According to HSE, ponomarevite (K4Cu4OCl10) has a computed VBM–CBM gap of 3.02 eV.
According to r2SCAN+U, K2NpSnO6 in Fm-3m has a computed VBM–CBM gap of 2.26 eV.
According to r2SCAN+U, Ba3Hf2VO9 in C2/m has a computed VBM–CBM gap of 1.17 eV.
At the HSE level, YPdBi in P63mc shows a computed VBM–CBM gap of 0.00 eV. In experiments on YPdBi (F-43m), the band gap is 0.1 eV (4.6 K, scanning tunnelling spectroscopy).
At the HSE level, Tl2SeI2Br4 in I4/m shows a computed VBM–CBM gap of 2.01 eV.
At the r²SCAN level, Cu2InS3 in Fdd2 shows a computed VBM–CBM gap of 0.00 eV.
At the HSE level, K2Pd(CO3)2 in C2/m shows a computed VBM–CBM gap of 2.74 eV.
At the HSE level, Ta2Pd3Se8 in Pbam shows a computed VBM–CBM gap of 1.24 eV.